Calculated properties

cubic technetium dioxide (TcO2) (Fm-3m) | optB86b-vdW | formation energy -1.37 eV per atom [expt.: TcO2 (P21/c): formation enthalpy -433.3 kJ/mol (298 K)]
orthorhombic ScPtZn (Cmcm) | GGA-PBEsol | formation energy -0.93 eV per atom
rhombohedral AlGaO3 (R32) | DFT-LDA | formation energy -2.93 eV per atom
orthorhombic VWSi2 (Pmmm) | SCAN | formation energy -0.06 eV per atom
Ge2SbAuTe5 (P3m1) | GGA-PBEsol | formation energy -0.07 eV per atom
tetragonal TbFe10Ge2 (P4/nmm) | GGA-PBE | formation energy -0.14 eV per atom
monoclinic La2MnVO6 (P2_1/c) | PBE+U | formation energy -3.16 eV per atom
rhombohedral RuNiSi4 (R-3m) | GGA-PBE | formation energy -0.32 eV per atom
tetragonal SrHfO3 (I4/mcm) | GGA-PBEsol | formation energy -3.51 eV per atom [expt.: SrHfO3 (Pnma): formation enthalpy -1784 kJ/mol (298 K, Kubaschewski's thermochemical tables)]
orthorhombic PbSrHf2O6 (Amm2) | GGA-PBEsol (remark: doubtful: it includes the strain energy of another functional's geometry) | formation energy -2.96 eV per atom
trigonal Sc2YN3 (P-3m1) | GGA-PBEsol (remark: doubtful: it includes the strain energy of another functional's geometry) | formation energy -1.97 eV per atom
tetragonal Nb5Se4 (I4/m) | PET-OMat-S (machine-learned potential) | formation energy -0.66 eV per atom
rhombohedral LaCr2BO6 (R32) | GGA-PBE (remark: not the ground state) | formation energy -2.09 eV per atom
monoclinic CdCu5O6 (Cm) | DFT-LDA (remark: doubtful) | formation energy -0.74 eV per atom
Cu4BN2Cl (P4/mmm) | vdW-DF-cx | formation energy 0.05 eV per atom
rhombohedral NaAgClBr (R3m) | r2SCAN meta-GGA | formation energy -1.28 eV per atom